crystal	symmetry	system	method	remark	result	experiment
GaAl2N3	P3m1	neutral Al vacancy (site 2 of 4), 48-atom cell	DFT-PBEsol	-	calculated largest gap near E_F 1.590 eV; calculated energy separation between the highest filled and lowest empty states 0.086 eV	GaAl2N3 (alloy, P63mc): band gap = 4.87 eV (film, optical transmittance and reflectance)
tetragonal zirconium dioxide	-	vanadium replacing zirconium, 1 in 8	r2SCAN+rVV10	-	calculated largest gap near E_F 1.845 eV; calculated energy separation between the highest filled and lowest empty states 0.477 eV	undoped ZrO2 (tetragonal, P42/nmc): band gap = 5.8 eV
GaAl6P7	Cm	-	DFT-PBEsol	-	calculated largest gap near E_F 1.378 eV; calculated energy separation between the highest filled and lowest empty states 1.378 eV	-
Hf3S5Se	P3m1	zirconium replacing hafnium (ZrHf) (site 3 of 3), 1 in 12	DFT-PBEsol	-	calculated largest gap near E_F 0.483 eV; calculated energy separation between the highest filled and lowest empty states 0.483 eV	undoped Hf3S5Se (alloy, P-3m1): band gap = 1.73 eV (300 K, optical absorption edge)
ordered Sn0.25Si0.75	Cmcm	-	DFT-r2SCAN	-	calculated largest gap near E_F 0.442 eV; calculated energy separation between the highest filled and lowest empty states 0.442 eV	-
orthorhombic barium indate	-	-	DFT-PBEsol	-	calculated largest gap near E_F 0.992 eV; calculated energy separation between the highest filled and lowest empty states 0.992 eV	optical gap = 2.94 eV (at an unstated temperature, by diffuse reflectance spectroscopy, on a polycrystal)
ScIn3O6	R3	calcium replacing scandium (CaSc), 1 in 4	DFT-PBEsol	-	calculated largest gap near E_F 2.026 eV; calculated energy separation between the highest filled and lowest empty states 0.000 eV	-
ScInN2	R-3m	-	DFT-r2SCAN	-	calculated largest gap near E_F 1.431 eV; calculated energy separation between the highest filled and lowest empty states 1.431 eV	-
ordered Sb2Se0.5Te2.5	P-1	-	PBE0@PBE	doubtful	calculated largest gap near E_F 0.364 eV; calculated energy separation between the highest filled and lowest empty states 0.364 eV	-
SnGe4SeTe4	Cm	neutral selenium on the germanium site (SeGe) (site 3 of 4), 30-atom cell	DFT-HSE06	-	calculated largest gap near E_F 0.444 eV; calculated energy separation between the highest filled and lowest empty states 0.000 eV	-
beta-germanium nitride	P63/m	neutral missing nitrogen atom (VN) (site 2 of 2), 28-atom cell	PBE0	-	calculated largest gap near E_F 2.346 eV; calculated energy separation between the highest filled and lowest empty states 0.000 eV	-
TiSn3S8	R-3m	neutral Sn vacancy, 24-atom cell	DFT-PBE	-	calculated largest gap near E_F 0.770 eV; calculated energy separation between the highest filled and lowest empty states 0.770 eV	-
SnSi2O6	C2	antimony replacing tin (SbSn), 1 in 4	HSE06@PBE	-	calculated largest gap near E_F 2.322 eV; calculated energy separation between the highest filled and lowest empty states 1.741 eV; net spin magnetization integrated over the cell 1 Bohr magnetons; largest atomic spin magnetic moment 0.200 Bohr magnetons	-
PbAl2SnO6	R3	neutral aluminum on the lead site (AlPb), 40-atom cell	mBJ	-	calculated largest gap near E_F 1.431 eV; calculated energy separation between the highest filled and lowest empty states 0.000 eV	-
Zn6S2Se3Te	P3m1	As substituting for Se (site 1 of 3), 1 in 9	B3LYP	doubtful	calculated largest gap near E_F 1.154 eV; net spin magnetization integrated over the cell 0.000 Bohr magnetons; largest atomic spin magnetic moment 0.110 Bohr magnetons	-
Ga2AlN3	Cm	-	DFT-PBE	-	calculated largest gap near E_F 2.675 eV; calculated energy separation between the highest filled and lowest empty states 2.675 eV	Ga2AlN3 (alloy, P63mc): band gap = 4.09 eV (film, photoluminescence peak)
WMoS2Se2	P3m1	-	B3LYP	-	calculated largest gap near E_F 1.661 eV; calculated energy separation between the highest filled and lowest empty states 1.661 eV	WMoS2Se2 (alloy, P63/mmc): optical gap = 1.74 eV (nanostructure, UV-Vis absorbance)
GeSi2N4	P21/m	carbon replacing nitrogen (CN) (site 1 of 4), 1 in 16	HSE06@PBE	-	calculated largest gap near E_F 1.910 eV; calculated energy separation between the highest filled and lowest empty states 1.755 eV; net spin magnetization integrated over the cell 1 Bohr magnetons; largest atomic spin magnetic moment 0.231 Bohr magnetons	-
silver orthoborate	R-3c	mercury replacing silver (HgAg), 1 in 12	DFT-PBE	-	calculated largest gap near E_F 0.869 eV; calculated energy separation between the highest filled and lowest empty states 0.000 eV	-
HfZrSn2S8	P3m1	-	HSE06@PBE	-	calculated largest gap near E_F 1.873 eV; calculated energy separation between the highest filled and lowest empty states 1.873 eV	-
germanium disulfide	Ibam	neutral missing sulfur atom (VS), under -2.4% of biaxial strain in the (001) plane, 36-atom cell	PBE0@PBE	-	calculated largest gap near E_F 2.637 eV; calculated energy separation between the highest filled and lowest empty states 2.637 eV	undoped GeS2 (phase not stated): band gap = 3.4 eV
ordered Sn0.2Si0.8C	P3m1	-	PBE+D3	-	calculated largest gap near E_F 0.919 eV; calculated energy separation between the highest filled and lowest empty states 0.919 eV	-
Sc2InAl2N5	C2/m	sulfur replacing nitrogen (SN) (next to 1 Al, 2 In and 3 Sc), 1 in 15	DFT (LDA)	-	calculated largest gap near E_F 1.667 eV; calculated energy separation between the highest filled and lowest empty states 0.000 eV	-
ilmenite-type lithium metaarsenate	-	-	HSE06@PBE	-	calculated largest gap near E_F 5.793 eV; calculated energy separation between the highest filled and lowest empty states 5.793 eV	-
sodium cuprate(III)	Cmcm	neutral interstitial sodium (Na(i)), 32-atom cell	DFT-PBEsol	doubtful	calculated largest gap near E_F 0.339 eV; calculated energy separation between the highest filled and lowest empty states 0.000 eV	-
β-silicon nitride	-	neutral missing nitrogen atom (VN) (site 2 of 2), 28-atom cell	DFT-HSE06	-	calculated largest gap near E_F 3.027 eV; calculated energy separation between the highest filled and lowest empty states 0.000 eV; net spin magnetization integrated over the cell 1 Bohr magnetons; largest atomic spin magnetic moment 0.109 Bohr magnetons	undoped Si3N4 (amorphous): band gap = 5.0 eV (298 K)
ordered Ge0.75Si0.25O2	C2/m	-	HSE06@PBE	-	calculated largest gap near E_F 4.163 eV; calculated energy separation between the highest filled and lowest empty states 4.163 eV	-
wurtzite zinc telluride	P63mc	gallium replacing zinc (GaZn), under +1% of biaxial strain in the (0001) plane, 5.56% Ga	PBEsol+D3(BJ)	-	calculated largest gap near E_F 0.649 eV; calculated energy separation between the highest filled and lowest empty states 0.000 eV	ZnTe (P63mc): band gap = 2.3 eV (nanostructure, micro-photoluminescence of single nanowires at room temperature)
InGa2AlO6	R3	neutral aluminum on the indium site (AlIn), 40-atom cell	HSE06@PBE	-	calculated largest gap near E_F 4.345 eV; calculated energy separation between the highest filled and lowest empty states 4.345 eV	-
ordered Zr0.75Hf0.25O2	Amm2	-	PBE0@PBE	-	calculated largest gap near E_F 6.881 eV; calculated energy separation between the highest filled and lowest empty states 6.881 eV	-
GeSi5	C2/m	-	optB86b-vdW	-	calculated largest gap near E_F 0.343 eV; calculated energy separation between the highest filled and lowest empty states 0.343 eV	-
rhombohedral bismuth ferrite	R3c	-	DFT-HSE06	-	calculated largest gap near E_F 3.380 eV; calculated energy separation between the highest filled and lowest empty states 3.380 eV; largest atomic spin magnetic moment 4.128 Bohr magnetons	ordered moment = 3.9 μB (for Fe, give or take 0.2, including the spin that spreads onto neighbouring oxygen, at 5 K, by inelastic neutron scattering, on a single crystal)